r2SCAN+rVV10 predicts that iron oxide (Fe$_5$O$_8$) in C2/m has a net magnetic moment of 1.38 μB per atom.
HSE06 gives the (10$\bar{1}$1) facet of thallium chromium fluoride (Tl$_2$CrF$_6$) in P$\bar{3}$m1 (10.4-Å-thick slab) a net magnetic moment of 0.22 μB per atom.
PBEsol predicts that a slab model of the (10$\bar{1}$0) surface of intermetallic Hf$_2$Mn$_3$Fe (thickness: approx. 12 Å, indexing: ordered cell, substitution: Ti for outermost Mn) has a net magnetic moment of 0.37 μB per atom.
HSE06 gives the (11-20) surface of CrTi2MoN4 in P3m1 (5.6 Å film) a net magnetic moment of 0.25 μB per atom.
r2SCAN predicts that the (010) surface of Ni5Si in Pmmn (10.9 Å film) has a net magnetic moment of 0.35 μB per atom.
r2SCAN predicts that intermetallic CoPtNi$_2$(100) surface in I$\bar{4}$m2 (5.4-Å-thick slab) has a net magnetic moment of 1.06 μB per atom.
PBEsol predicts that intermetallic Fe$_2$AgAl$_3$ in P4/mmm has a net magnetic moment of 0.13 μB per atom.
AM05+SOC gives magnesium yttrium chromium boride (MgY$_2$CrB) in P4/mmm a net magnetic moment of 0.47 μB per atom.
HSE06 gives intermetallic RuCo$_6$(10$\bar{1}$1) surface in R$\bar{3}$ (12.4-Å-thick slab) a net magnetic moment of 1.90 μB per atom.
BEEF-vdW predicts that RuNaRb2F6 in Fm-3m has a net magnetic moment of 0.10 μB per atom.
PBEsol predicts that intermetallic CoNi$_3$ in P$\bar{6}$m2 has a net magnetic moment of 0.88 μB per atom. Experimentally, CoNi3 (alloy, Fm-3m) has a saturation moment per atom of 0.9625 μB (magnetic induction).
rVV10 predicts that a two-dimensional structure of titanium vanadium tin sulfide (TiVSn$_2$S$_8$) in P2/m (1L) has a net magnetic moment of 0.05 μB per atom.
r2SCAN gives HfVS$_2$Te$_2$ in P2/m a net magnetic moment of 0.22 μB per atom.
HSE12 gives the (11$\bar{2}$0) facet of lanthanum zinc vanadium oxide (La$_2$ZnVO$_6$) in R$\bar{3}$ (5.6-Å-thick slab) a net magnetic moment of 0.10 μB per atom.
PBEsol predicts that L12 VPd$_3$ has a net magnetic moment of 0.30 μB per atom.
r2SCAN gives the (001) facet of yttrium iron carbide (Y$_2$FeC$_2$) in C2/m (22.5-Å-thick slab) a net magnetic moment of 0.23 μB per atom.
SOGGA predicts that a slab model of the (100) surface of cerium cobalt germanide (CeCoGe$_3$) (thickness of about 11 Å, with substitution of the outermost Ce by Y) has a net magnetic moment of 0.03 μB per atom.
AM05 predicts that intermetallic FeCoNi$_8$ in P4/m has a net magnetic moment of 0.92 μB per atom.
PBEsol gives a slab model of the (100) surface of intermetallic FeCo$_2$Pt (approximately 7 Å thick) a net magnetic moment of 1.69 μB per atom.
PBEsol predicts that the (11$\bar{2}$0) facet of manganese mercury selenide (MnHgSe$_2$) in R$\bar{3}$m (6.7-Å-thick slab) has a net magnetic moment of 0.76 μB per atom.
PBEsol predicts that intermetallic Mg$_2$TiAu$_3$(101) surface in P4/mmm (6.0-Å-thick slab) has a net magnetic moment of 0.16 μB per atom.
HISS predicts that intermetallic RhCoZnSn(110) surface in F$\bar{4}$3m (8.6-Å-thick slab) has a net magnetic moment of 0.40 μB per atom.
HSE06 gives the (0001) facet of iron rhodium silicide (FeRh$_4$Si$_2$) in R$\bar{3}$m (13.3-Å-thick slab) a net magnetic moment of 0.71 μB per atom.
r2SCAN predicts that intermetallic FeCoPt$_2$ in Cm has a net magnetic moment of 1.45 μB per atom.